Calculated properties

Compound, Symmetry, experimental value, Method, Result
orthorhombic platinum monogermanide, -, "a = 5.719, b = 3.697, c = 6.084 Å (diffraction, on the paper's own axes)", DFT (PBE), density 13.17 g/cm3; nearest-neighbor distance averaged over all atoms 2.511 angstrom; lattice parameter along the a axis 5.832 angstrom; length of lattice vector b 3.753 angstrom; lattice parameter c 6.167 angstrom; average distance from the Pt site to its 10 nearest neighbors 2.775 angstrom
Ta2V3CN4, I4/mmm, -, DFT (PBEsol), density 10.24 g/cm3; nearest-neighbor distance averaged over all atoms 2.044 angstrom; lattice parameter along the a axis 2.981 angstrom; lattice parameter c 21.27 angstrom; average distance from the V site to its 6 nearest neighbors 2.093 angstrom